First-principles data

When MnAl2HfO6 (space group R3) is calculated with HSE (remark: not the ground state), the volume is 9.9 Å³ per atom. We ran MS1 on hexagonal MgSc$_{2}$N (space group P6$_{3}$/mmc) (+1.5% biaxial strain in the (0001) plane) and found that its density of states N(E) averaged over approximately E$_{F}$ ± 0.2 eV is 0.904 states/eV per atom. When Co3PtAl2 (space group Cm) is calculated with GGA-PBEsol, the formation energy from the elements is -0.34 eV per atom. We ran PET-MAD-S 1.6 (machine-learned potential) on monoclinic Cu$_{4}$Al$_{3}$ (space group C2/m) (remark: doubtful: it relaxed to a cell whose proportions differ from the given one's by over 8%; without LO-TO splitting) and found that its ω$_{max}$(Γ) is 335 cm^-1. When LaF3 (space group P63/mmc) is calculated with HSE, the ρ is 5.900 g/cm³, the average distance from each atom to its closest neighbor is 2.411 Å, the unit cell dimension a is 4.163 Å, the lattice parameter c is 7.348 Å and the mean distance d$_{avg}$ of the 11 nearest atoms from the La site is 2.574 Å. Measurements on LaF3 (P63/mmc) find a = 4.149 Å (290 K, Z=2 subcell). Measurements on LaF3 (P-3c1) find a density of 5.936 g/cm³. We ran SevenNet-0 (machine-learned potential) on orthorhombic IrGe (space group Pnma) and found that its volume is 15.9 Å³ per atom. Experimentally, it has a volume of 15.37 Å³/atom (diffraction). When trigonal BaNbSbO$_{6}$ (space group P312) is calculated with MS2, the harmonic average of the effective mass of holes over crystal directions is 2.298 m₀. We ran r²SCAN on Pb2ScBiO6 (space group Fm-3m) (on the lattice of Pb2ScNbO6) and found that its average electron effective mass is 0.39 m₀. We ran r²SCAN on antifluorite lithium sulfide (space group Fm-3m) and found that its Poisson's ratio (Hill) is 0.175, its longitudinal wave speed c$_{L}$ in a polycrystal is 7.325 km/s, its S-wave velocity of the polycrystalline material is 4.596 km/s and its θ$_{D}$^el is 603.7 K. We ran rSCAN on tetragonal Nb$_{2}$Al (space group I4/mmm) and found that its density of states N(E) averaged over approximately E$_{F}$ ± 0.2 eV is 1.021 states/eV per atom and its avg. Fermi velocity v$_{F}$ is 2.820 10⁵ m/s. When Fe6GaGe2 (space group P-62m) is calculated with GGA-PBEsol (remark: without LO-TO splitting), the ω$_{max}$(Γ) is 306 cm^-1. We ran GGA-PBEsol on trigonal TiMo$_{2}$Si$_{3}$C$_{6}$ (space group P3m1) and found that its volume is 11.4 Å³ per atom.